Simulation summary

Crystal, Symmetry, Case, Functional, Volume [Å³/atom], experiment
GeSiC, "P3m1, trigonal", external pressure of 3 GPa, GGA-PBEsol, 13.5, -
WAg2Cu, P4/mmm, -, EAM (force field), 16.2, -
CaIrCoSi₂, "I-4m2, tetragonal", -, AM05, 15.5, -
PbSbO₂I, "Cmcm, orthorhombic", -, MACE-MPA-0+D3(BJ) (machine-learned potential), 21.7, -
GaAl3SbAs3, P3m1, -, HISS+SOC, 24.1, -
V₂Cu₂C, "R-3m, rhombohedral", -, GGA-PBEsol, 11.3, -
C₃H₁₂GaN, "R3m, rhombohedral", -, rVV10, 9.2, "volume = 9.78 Å³/atom (150 K, diffraction)"
AlSbO₂, "C2/m, monoclinic", -, r²SCAN, 12.8, -